Computed values

When BaCa2OSb2Sr (#107) is calculated with MACE-MPA-0 (machine-learned potential), the heat of formation is -1.7 eV atom⁻¹.
When LaCuIn3 intermetallic (#107) is calculated with HSE06, the calculated energy band gap is 0.0 eV.
When Ti3Zn2Si (titanium zinc silicide) (#123) is calculated with r2SCAN, the ρ is 5.643 g/cm^3, the average nearest-neighbor distance is 2.704 Å, the unit-cell parameter a is 2.741 Å, the c lattice constant is 11.85 Å and the average distance from the Si site to its 12 nearest neighbors is 2.691 Å.
When ZrVGa intermetallic (#129) is calculated with PET-OMAD-S (machine-learned potential), the heat of formation is -0.4 eV atom⁻¹.
We ran MACE-MPA-0+D3(BJ) (machine-learned potential) on ScZnPO (R-3m) and found that its C44 is 53.57 GPa, its νH is 0.305, its isotropic aggregate VP is 6.519 km s⁻¹, its transverse acoustic velocity vT in polycrystalline form is 3.451 km s⁻¹ and its elastic Debye temperature θD is 471.8 K.
When rhombohedral graphite (C) (R-3m) (+1.12% shear strain between [1-100] and [11-20]) is calculated with optB88-vdW, the lowest q = 0 optical phonon frequency ν_opt (minus sign if imaginary) is 843.1 cm⁻¹.
When MgLu2Zn (Fm-3m) is calculated with WC (remark: without LO-TO splitting), the highest-frequency Γ mode without LO–TO splitting is 268 cm⁻¹.
We ran HISS on La2AgAl7 (P4mm) (remark: without LO-TO splitting) and found that its highest-frequency Γ mode without LO–TO splitting is 403 cm⁻¹.
When TiSi4TaC6 (P3m1) (-1.2% biaxial strain in the (10-10) plane) is calculated with r2SCAN, the c lattice constant is 15.68 Å, the ρ is 5.089 g/cm^3, the average nearest-neighbor distance is 1.903 Å, the minimum distance from C to its nearest neighbors is 1.844 Å, the distance from carbon to the furthest atom in its first coordination sphere is 2.132 Å and the strain perpendicular to the (10-10) plane is 0.617 %.
We ran SOGGA11 on ordered Hg0.75Zn0.25Te (#38) (at 4 GPa) and found that its lowest q = 0 optical phonon frequency ν_opt (minus sign if imaginary) is 14.02 cm⁻¹.
We ran HISS on Al5P2AsN2 (I-4m2) and found that its calculated energy band gap is 2.1 eV.
We ran LDA on V4SnC2Se (P-6m2) and found that its N(E) within ~0.2 eV of EF is 0.730 states/eV per atom.
When TiNiSb (titanium nickel antimonide) (#186) is calculated with r2SCAN+rVV10, the average volume per atom is 16 Å³/atom. When TiNiSb (F-43m) is measured, the volume is 16.87 Å³/atom (diffraction).
We ran HSEsol on NbVFe intermetallic (#74) (remark: without LO-TO splitting) and found that its highest-frequency Γ mode without LO–TO splitting is 425 cm⁻¹.
We ran HISS on HfSc2Au intermetallic (#123) (remark: without LO-TO splitting) and found that its highest-frequency Γ mode without LO–TO splitting is 221 cm⁻¹.
We ran PBEsol on beta′-molybdenum(VI) oxide (+2% biaxial strain in the (001) plane, other dimensions held) and found that its strain energy is 2.667 meV per atom and its average in-plane stress (tensile positive) is 1.821 GPa.
We ran MACE-MPA-0 (machine-learned potential) on pyrochlore Sc2Si2O7 (Fd-3m) (-2% biaxial strain in the (111) plane) and found that its strain energy is 9.917 meV per atom and its average in-plane stress (tensile positive) is -8.684 GPa.
We ran PBEsol on Ca2AlSi (calcium aluminum silicide) (#38) (remark: without LO-TO splitting) and found that its highest-frequency Γ mode without LO–TO splitting is 349 cm⁻¹.
We ran HSEsol on ordered In0.5Ga0.5Te (#123) and found that its N(E) within ~0.2 eV of EF is 0.391 states/eV per atom and its average Fermi velocity is 8.469 10⁵ m/s.
When MgY3N (magnesium yttrium nitride) (#47) is calculated with HSE12s, the calculated energy band gap is 0.0 eV.
When Re3Ga intermetallic (#225) is calculated with PBEsol, the lowest q = 0 optical phonon frequency ν_opt (minus sign if imaginary) is 55.35 cm⁻¹.
We ran PBEsol on chalcopyrite ZnSiAs2 (I-42d) and found that its average volume per atom is 21 Å³/atom.
We ran PBEsol on HfGe (hafnium germanide) (#194) and found that its N(E) within ~0.2 eV of EF is 0.131 states/eV per atom, its ħω_p (directional average) is 2.694 eV, its intraband plasma energy for polarisation parallel to the c axis is 3.190 eV, its product of resistivity and electron mean free path, averaged over directions is 47.34 10⁻¹⁶ Ω m², its (ρλ)_ab is 57.66 10⁻¹⁶ Ω m² and its c-axis resistivity–mean free path product is 34.86 10⁻¹⁶ Ω m².
We ran HSE12s on PtAu3 intermetallic (#221) (on the lattice of PtPd3) and found that its lowest q = 0 optical phonon frequency ν_opt (minus sign if imaginary) is 130.5 cm⁻¹.
We ran PET-OMat-S+D3(BJ) (machine-learned potential) on InGa5AlSb7 (indium gallium aluminum antimonide) (#160) (remark: without LO-TO splitting) and found that its highest-frequency Γ mode without LO–TO splitting is 324 cm⁻¹.
When HfSnS4 (P3m1) is calculated with r2SCAN+D3(BJ), the average volume per atom is 23 Å³/atom.
When PtIrGe2 (Pmc21) is calculated with r2SCAN, the ρ is 13.87 g/cm^3, the average nearest-neighbor distance is 2.467 Å, the unit-cell parameter a is 3.679 Å, the unit cell dimension b is 6.227 Å, the c lattice constant is 5.568 Å and the average distance from the Pt site to its 6 nearest neighbors is 2.597 Å.
When Sc2HfN2 (Immm) is calculated with PBEsol (remark: without LO-TO splitting), the highest-frequency Γ mode without LO–TO splitting is 548 cm⁻¹.
When La2AuAl7 intermetallic (#115) is calculated with PBEsol (remark: without LO-TO splitting), the highest-frequency Γ mode without LO–TO splitting is 396 cm⁻¹.
When BaBeGeO4 (#8) is calculated with MGGAC (remark: doubtful), the hole eff. mass (directional harmonic avg.) is 2.179 mₑ.
We ran HSE06+D3(BJ) on Bi3F4S4Sb (#6) and found that its calculated energy band gap is 2.4 eV.
We ran r2SCAN on GeLi2PbS3Se (#8) and found that its average volume per atom is 22 Å³/atom.